formula & symmetry & system & method & result & experimental value \\
\hline
Ni$_{3}$Pt$_{3}$Co & Imm2 & in the CoAu$_{3}$Ni$_{3}$ lattice & DFT-PBEsol & calculated band gap E$_{g}$ 0.0 eV & - \\
antifluorite Mg$_{2}$Si & - & +2.4% strain applied along the [111] axis & DFT (r2SCAN) & average volume per atom 21 Å³/atom & unstrained Mg2Si (Fm-3m): volume 21.34 Å³/atom (diffraction) \\
MnCuO$_{2}$ & P$\bar{1}$ & -1% strain applied along the [100] axis & DFT-PBEsol & average volume per atom 11 Å³/atom & unstrained MnCuO2 (C2/m): volume 11.38 Å³/atom (diffraction) \\
CaPdO3 & P63/mmc & at 12 GPa & DFT-PBEsol & hole conductivity effective mass (directional harmonic mean) 1.835 mₑ & - \\